DFT results

| compound | space group | case | method | remark | result | lab value |
|---|---|---|---|---|---|---|
| LiFeS2 | C2/m | -1.5% biaxial strain in the (001) plane | GGA-PBEsol | - | net moment 0.00 μB/atom | - |
| half-Heusler YPtSb | - | - | GGA-PBEsol | - | density 9.708 g/cm³; mean distance to the nearest neighbour 2.825 Å; lattice constant a 6.523 Å; mean distance from the Y site to its 4 nearest neighbours 2.825 Å | a = 6.532 Å (powder) |
| Co3Pt intermetallic | Pm-3m, cubic | at 15 GPa | SevenNet-l3i5 (machine-learned potential) | - | volume 11.4 Å³/atom | - |
| PtCoO2 delafossite | - | -1.5% uniaxial strain along [11-20] | GGA-PBEsol | - | density of states within about 0.2 eV of the Fermi level 0.209 states/eV per atom; uniaxial stress, positive in tension -4.467 GPa | - |
| Au3Ag3Sn2 | Pm | on the lattice of Au3Cu3Sn2 | GGA-PBEsol | - | density of states at the Fermi level 0.241 states/eV per atom | - |
| ordered In0.25Ga0.75N | Pm, monoclinic | - | GGA-PBE | doubtful | static permittivity 12.1 | - |
| niobium selenide (Nb2Se5) | I4/mmm, tetragonal | - | r²SCAN | - | calculated band gap 0.00 eV | - |
| ordered Ge0.25Si0.75 | P3m1, trigonal | -1.2% biaxial strain in the (0001) plane | Tersoff (force field) | without LO-TO splitting | top optical phonon 533 cm-1 | Ge0.25Si0.75 (diamond-type random alloy, Fd-3m): highest zone-centre phonon = 502 cm⁻¹ (film, 300 K, Raman scattering) |